Computed values

Compound, Space group, Case, Method, Remark, Result, observed
Dy2O3, Ia-3, -, PBE0, 4f levels left out, theoretical minimum vertical gap between the valence and conduction bands 6.22 eV, band gap 4.8 eV
MoOCl2, C2/m, -, B3LYP, it relaxed far from the starting structure, spin magnetic moment of Mo 0.73 μB, -
half-Heusler MnIrSn, -, -, LAK, -, cell volume per atom 20 Å³/atom, volume 19.69 Å³/atom (diffraction)
Bi2I4O13, P212121, -, HSE06, -, theoretical minimum vertical gap between the valence and conduction bands 4.66 eV, -
tetragonal KN3, I4/mcm, -, PBE0, -, theoretical band gap 6.3 eV, -
K2AgVS4, Fddd, geometry optimized at the r²SCAN+rVV10 level, G0W0 from r2SCAN, -, theoretical band gap 2.7 eV, -
Th2S3, Pnma, -, BEEF-vdW, -, magnetic moment per atom 0.0 μB/atom, -
orthorhombic perovskite SmScO3, -, -, PBEsol, -, ion-clamped dielectric constant 4.89, -
Ta, Im-3m, -, revTPSS, -, magnetic moment per atom 0.0 μB/atom, -
Zr2InC MAX phase, P63/mmc, -, PBE0, -, cell volume per atom 18 Å³/atom, -
body-centered cubic Ag3PO4, -, -, BLYP, -, ΔE_f -1.1 eV per atom, "formation enthalpy -988.31 kJ/mol, or -1.2804 eV/atom"
orthorhombic SiSe2, -, -, r2SCAN+D4, -, ΔE_f -0.5 eV per atom, "formation enthalpy -180 kJ/mol (298 K, thermochemical tables)"
LaOBr, P4/nmm, -, HSEsol, -, theoretical minimum vertical gap between the valence and conduction bands 5.08 eV, "optical gap 5.35 eV (powder, diffuse reflectance edge)"
calcite-type FeCO3, -, -, vdW-DF3-opt2, in its own antiferromagnetic order, magnetic moment per atom 0.0 μB/atom, -
In4Te3, Pnnm, -, LAK, it relaxed far from the starting structure, ΔE_f -0.5 eV per atom, "formation enthalpy -235.5 kJ/mol (powder, 298.15 K, bomb calorimetry of the reaction with Te to InTe)"
Tl2CdSnSe4, I-42m, -, optB88-vdW, -, cell volume per atom 29 Å³/atom, -
powellite (CaMoO4), -, -, PBE+D3, -, bulk modulus B_0 79 GPa, bulk modulus 83 GPa
Tl4CdI6, P4/mnc, -, "HSE06, corrected for spin-orbit coupling", -, theoretical band gap 2.5 eV, band gap 2.8 eV
cubic SiP2O7, Pa-3, -, PBEsol, -, cell parameter a 7.690 Å, a = 7.48 Å (K6_1 type)
Mo2BC, Cmcm, -, optB88-vdW, -, elastic stiffness constant C33 550 GPa; elastic stiffness constant C44 161 GPa; elastic stiffness constant C66 168 GPa, -
CsErZnSe3, Cmcm, -, B3LYP, 4f levels left out, theoretical band gap 3.4 eV, "optical gap 2.56 eV (for the face normal to the 10.9 Å axis, at an unstated temperature, by optical absorption, on a single crystal)"
kosmochlor (NaCrSi2O6), -, -, optB86b-vdW, -, cell parameter a 9.629 Å; b-axis lattice constant 8.711 Å; c 5.280 Å; unit-cell angle β 107.23 °, "a = 9.579, b = 8.722, c = 5.267 Å (single crystal, 297 K, single-crystal X-ray diffraction, on the paper's own axes)"
ThOS, P4/nmm, at the r2SCAN geometry, HSE06, -, theoretical band gap 2.0 eV, "band gap 2.22 eV (single crystal, single-crystal optical absorption)"
B1 BaS, -, -, B3LYP, "of the electrons alone, at long wavelengths", real part of the refractive index 2.04; n_max − n_min 0.000, "refractive index 2.075 (long-wavelength limit, n infinity)"
Rh2TiSn, I4/mmm, -, optB86b-vdW, -, cell volume per atom 16 Å³/atom, -
magnetite (Fe3O4), Fd-3m, -, r2SCAN+rVV10, -, energy required to separate the solid into free neutral atoms 5.42 eV per atom, cohesive energy 3364 kJ/mol (298 K)
YAlO3, Pnma, -, PBEsol, -, cell volume per atom 10 Å³/atom, YAlO3 (P63/mmc): volume 12.34 Å³/atom (diffraction)
wolframite InTaO4, P2/c, -, MS2, -, cell parameter a 4.838 Å; b-axis lattice constant 5.804 Å; c 5.160 Å; unit-cell angle β 91.33 °, "a = 4.826, b = 5.775, c = 5.155 Å (wolframite, powder XRD, on the paper's own axes)"
A15 Nb3Pb, -, -, r2SCAN0, -, magnetic moment per atom 0.2 μB/atom, -
Tl3VS4, I-43m, -, B3LYP, -, theoretical band gap 3.3 eV, band gap 1.8 eV
TlPbI3, Cmcm, -, HSE06, -, theoretical band gap 2.9 eV, band gap 2.3 eV
trippkeite (CuAs2O4), -, -, AM05, in its own antiferromagnetic order, magnetic moment per atom 0.0 μB/atom, "saturation moment per atom 0.15 μB (tetragonal trippkeite (schafarzikite type), 1.85 K, SQUID magnetization)"